hybrid DFT (HSE06) run on LaGeN2F (Cmcm), -0.8% uniaxial strain along [100] finished: volume = 16 Å³ per atom
hybrid DFT (HSE06) run on ordered Pb2HgSe2Te0.5S0.5 (Cm) finished: volume = 34 Å³ per atom
DFT (LDA) run on Mg2HgPb (Fm-3m) finished: volume = 22 Å³ per atom
DFT (r2SCAN) run on AlB2PAs2 (Imm2) finished: volume = 16 Å³ per atom
hybrid DFT (HSE06) run on TiPtAl (P63/mmc) finished: volume = 15 Å³ per atom
DFT (PBEsol) run on In4B2As3Sb3 (P3m1) finished: volume = 26 Å³ per atom
DFT (PBEsol) run on ordered Mg0.75Zn0.25O (P4/nmm), under biaxial strain of -2.25% in the (001) plane finished: volume = 9 Å³ per atom
DFT (r2SCAN) run on Cs2KAsF6 (Fm-3m) finished: volume = 20 Å³ per atom
DFT (PBEsol) run on YLaNi4Ga2 (P-6m2) finished: volume = 17 Å³ per atom
DFT (LDA) run on CaSn2Sb (P4/mmm), under biaxial strain of -4.5% in the (001) plane finished: volume = 25 Å³ per atom
DFT (PBEsol) run on Zn3Ir (I4/mmm) finished: volume = 13 Å³ per atom
hybrid DFT (HSE06) run on NbAu2 (Immm) finished: volume = 17 Å³ per atom; vs observed: NbAu2 (P6/mmm): volume = 16.89 Å³/atom (diffraction)
MACE-MPA-0 (machine-learned potential) run on RuCo2Ni2 (R-3m), under biaxial strain of -0.8% in the (0001) plane finished: volume = 12 Å³ per atom
PET-OMAD-S (machine-learned potential) run on LuMoO4Br (P-1), +1.6% uniaxial strain along [001] finished: volume = 18 Å³ per atom
PET-OMat-S (machine-learned potential) run on In2GaP3 (P3m1), under biaxial strain of -2.25% in the (0001) plane finished: volume = 24 Å³ per atom
SevenNet-l3i5 (machine-learned potential) run on KNa2PO3S (Cm) finished: volume = 17 Å³ per atom